Simulation summary

Mg2Cd3Hg3S8 [P222] by PET-OMAD-S+D3(BJ) (machine-learned potential) -> formation energy -0.7 eV/atom
Bi6Te5Se [P3m1, #156] by PBE+D3(BJ) (remark: doubtful: the gap is so narrow that the bands may be crossed or inverted) -> computed smallest direct gap 0.149 eV
GaAl2B2As5 [Imm2] by mBJ -> computed band gap 1.0 eV
Al3GaAs4 [P-43m, #215] by PBEsol0 -> computed smallest direct gap 2.780 eV [measured: Ga0.25Al0.75As (alloy, F-43m): smallest direct gap 2.42 eV (300 K, Schottky barrier photoresponse)]
cesium copper trichloride (CsCuCl3) [C222_1, #20], -1% biaxial strain parallel to (001) by SevenNet-0 (machine-learned potential) -> volume 29 Å³/atom [measured: unstrained CsCuCl3 (P6122): volume 26.94 Å³/atom (diffraction)]
zinc-blende SiSn by PET-MAD-S 1.6 (machine-learned potential) -> volume 27 Å³/atom
YGaAl2N4 [Pmm2, #25] by PET-MAD-S 1.6+D3(BJ) (machine-learned potential) (remark: without LO-TO splitting) -> highest zone-center phonon 736 cm-1
SnSi5 [P3m1, #156] by GFN1-xTB (tight binding) (remark: without LO-TO splitting) -> highest zone-center phonon 467 cm-1
GeBiSbTe4, atomically thin sheet, +3% uniaxial strain along the shortest lattice vector, other dimensions fixed by HSE06@PBE -> computed smallest direct gap 0.823 eV
SnGe [R-3m, #166], -1.5% biaxial strain parallel to (0001) by DFT-LDA -> volume 28 Å³/atom
Ga7P4Sb3 [Cm, #8], +0.75% biaxial strain parallel to (001) by DFT (PBE) -> volume 25 Å³/atom
fluorite-type CoSi2 [Fm-3m] by PW91 -> density of states within about 0.2 eV of the Fermi level 0.339 states/eV per atom, mean Fermi velocity 7.551 10⁵ m/s
beta-silver telluride, sheared by +4.5% between the [010] and [100] axes by PET-OMAD-S (machine-learned potential) -> energy relative to the unstrained cell 2.385 meV/atom, shear stress 0.790 GPa
Mg3ZnS4 [Pm-3m, #221], -2.25% biaxial strain parallel to (001) by DFT (PBE) (remark: doubtful) -> lowest optical phonon at the zone centre (negative if imaginary) -54.66 cm⁻¹
tantalum pentoxide (Ta2O5) [Cm, #8] by DFT (PBEsol) -> electron effective mass 2.38 m_e
HfNb3O8 [Pmmm, #47] by DFT (PBEsol) -> volume 12 Å³/atom